Calculated properties

At the HSE level, LiGaS₂ (lithium gallium sulfide) (No. 122) shows a calculated E_g of 4.13 eV. Experimentally, LiGaS2 (Pna21) has a band gap of 3.93 eV (300 K, optical absorption).
At the HSE level, LiGdW₂O₈ (lithium gadolinium tungsten oxide) (No. 13) shows a calculated E_g of 5.21 eV.
At the r²SCAN level, RbBaLaWO₆ (No. 146) shows a magnetization M of 0.00 Bohr magnetons per atom.
At the r²SCAN level, K₂Mn₃Te₄ (potassium manganese telluride) (No. 21) shows a formation energy per atom of -0.91 eV per atom.
According to r²SCAN, CaMn₂Sb₂ (calcium manganese antimonide) (No. 109) has a formation energy per atom of -0.60 eV per atom.
At the GGA-PBE level, the Np-Pd-Sn compound NpPdSn (No. 189) shows an atomic volume of 22.6 Å³ per atom.
At the r²SCAN+rVV10 level, YInSe3 (R3m) shows an atomic volume of 28.6 Å³ per atom.
According to r²SCAN+U, FeCrI₂F₂ (No. 98) has a largest local moment of 3.38 Bohr magnetons, a μ_0M of 0.00 T and a ferromagnetic stabilization energy relative to the lowest competing magnetic order of -12 meV per magnetic atom.
At the HSE level, La2MoO6 (C2/m) shows a calculated E_g of 2.63 eV. As measured, La2MoO6 (I-42m) has a band gap of 3.65 eV (powder, absorption edge from reflection spectrum).
According to GGA-PBE, Na₄SiS₄ (No. 114) has a formation energy per atom of -1.09 eV per atom.
At the r²SCAN+U level, Mn₂MoO₅ (manganese molybdenum oxide) (No. 141) shows a theoretical density of 4.18 g cm⁻³ and a decomposition energy (negative if stable) of 110 meV atom⁻¹.
According to r²SCAN, CsAgPd₂F₆ (cesium silver palladium fluoride) (No. 31) has a magnetization M of 0.00 Bohr magnetons per atom.
According to PBE linear response, MoCl₃ (molybdenum chloride) (No. 193) (transition: Néel) has a Curie-Weiss temperature from linear response of -317 K, an energy width of the spin-wave dispersion from a linear-response (LR) calculation of 128 meV and a linear-response magnon speed of 63.8 km s⁻¹.
At the r²SCAN level, MoN (R-3m) shows a theoretical density of 9.10 g cm⁻³, a cohesive energy E_c of 5.64 eV per atom and a density of states at the Fermi energy of 0.469 per eV per atom. In the lab, MoN (hexagonal) shows a density of 9.2 g/cm³ (298 K).
At the r²SCAN level, LiCaVO₄ (lithium calcium vanadium oxide) (No. 24) shows an atomic volume of 12.1 Å³ per atom.
According to vdW-DF-cx, MgPtO₃ (magnesium platinum oxide) (No. 161) has a magnetization M of 0.00 Bohr magnetons per atom.
At the GGA-PBE level, ZrTa₇NbS (zirconium tantalum niobium sulfide) (No. 129) shows a formation energy per atom of -0.28 eV per atom.
According to r²SCAN+rVV10, under hydrostatic pressure, NaCl-type AgI has a bulk modulus K under hydrostatic loading of 43 GPa.
According to r²SCAN+rVV10, CsCa₂Br₅ (cesium calcium bromide) (No. 140) has a theoretical density of 4.04 g cm⁻³, a decomposition energy (negative if stable) of 34 meV atom⁻¹ and a cohesive energy E_c of 3.81 eV per atom.
According to r²SCAN, the Na-Mg compound Na₆Mg₇ (No. 191) (spin polarisation off) has a calculated E_g of 0.00 eV.
According to r²SCAN, CuSeO₄ (No. 63) has a largest local moment of 0.70 Bohr magnetons, a μ_0M of 0.00 T and a ferromagnetic stabilization energy relative to the lowest competing magnetic order of -11 meV per magnetic atom. In the lab, CuSeO4 (Pnma) shows an ordered moment of 0.9 μB (for Cu, give or take 0.1, at 7.2 K, by neutron diffraction, on a powder).
At the GGA-PBE level, MgIn3 (R-3m) shows a shear modulus G of 4 GPa and a Young's modulus of 10 GPa.
According to r²SCAN, K₂NiSb₂ (potassium nickel antimonide) (No. 63) has a theoretical density of 4.04 g cm⁻³, a decomposition energy (negative if stable) of 27 meV atom⁻¹ and a cohesive energy E_c of 2.73 eV per atom.
According to r²SCAN, LaPtSi (lanthanum platinum silicide) (No. 187) has a magnetization M of 0.00 Bohr magnetons per atom.